| Formula | Symmetry | experimental value | Theory | Remark | ΔE_f [eV atom⁻¹] |
|---|---|---|---|---|---|
| BaSr2Cd | I4/mmm | - | r2SCAN+SOC | - | -0.2 |
| Al3Ga2N4P | Imm2 | - | r²SCAN | - | -1.0 |
| Ag3AuSe2 | R32 | Ag3AuSe2 (I4132): formation enthalpy = -77 kJ/mol, or -0.133 eV per atom (at 298 K, by galvanic cell measurements) | r2SCAN+SOC | - | -0.1 |
| full-Heusler AlFe₂Ta | - | - | DFT-LDA | doubtful: it includes the strain energy of another functional's geometry | -0.5 |
| Ga₃Al₂InN₆ | P1 | - | PET-OMAD-S (machine-learned potential) | - | -0.8 |
| CaHfCu4Al2 | P-6m2 | - | r2SCAN+SOC | - | -0.3 |
| K₄CsClI₄ | Immm | - | GGA-PBEsol | - | -1.7 |
| Zn₂Ge₂P₃Sb | C2 | - | r²SCAN | - | -0.2 |